sinoite (disilicon dinitride oxide); HSE06; calculated bandgap: 6.58 eV
monoclinic barium arsenide (BaAs3) (C2/m, No. 12); HSE06; calculated bandgap: 0.82 eV
rhombohedral BiGeTe3 (R-3, No. 148); HSE06; calculated bandgap: 0.83 eV
orthorhombic barium indate, start: HSE06; G0W0 from HSE06 with spin-orbit coupling; calculated bandgap: 2.96 eV; vs measured: optical gap 2.94 eV (at an unstated temperature, by diffuse reflectance spectroscopy, on a polycrystal)
HgCd2 (I4/mmm); r2SCAN; calculated bandgap: 0.00 eV
Cr3CN (Cmcm); r2SCAN; calculated bandgap: 0.00 eV
monoclinic Ag2Al2Se3S (C2, No. 5); HSE06+D3; calculated bandgap: 2.63 eV
monoclinic sodium vanadium fluoride (Na2VF5) (P21/c, No. 14); HSE06; calculated bandgap: 3.75 eV
tetragonal mercury cadmium selenide (Hg3CdSe4) (I-42m, No. 121); r2SCAN+rVV10; calculated bandgap: 0.00 eV
tetragonal intermetallic Ta2Mo (I4/mmm, No. 139); r2SCAN+rVV10; calculated bandgap: 0.00 eV
HfTaSe4 (Pm); r2SCAN; calculated bandgap: 0.00 eV
triclinic bismuth triazide (P-1, No. 2); HSE06+D3; calculated bandgap: 3.30 eV
orthorhombic magnesium selenate (Cmcm, No. 63); HSE06; calculated bandgap: 4.94 eV
orthorhombic bismuth metasilicate (Cmc21, No. 36); HSE06 with spin-orbit coupling; calculated bandgap: 3.69 eV
cubic Rb2TiTeO6 (Fm-3m, No. 225); HSE06; calculated bandgap: 2.68 eV
rhombohedral scandium indium sulfide (Sc3InS6) (R3, No. 146); HSE06; calculated bandgap: 2.41 eV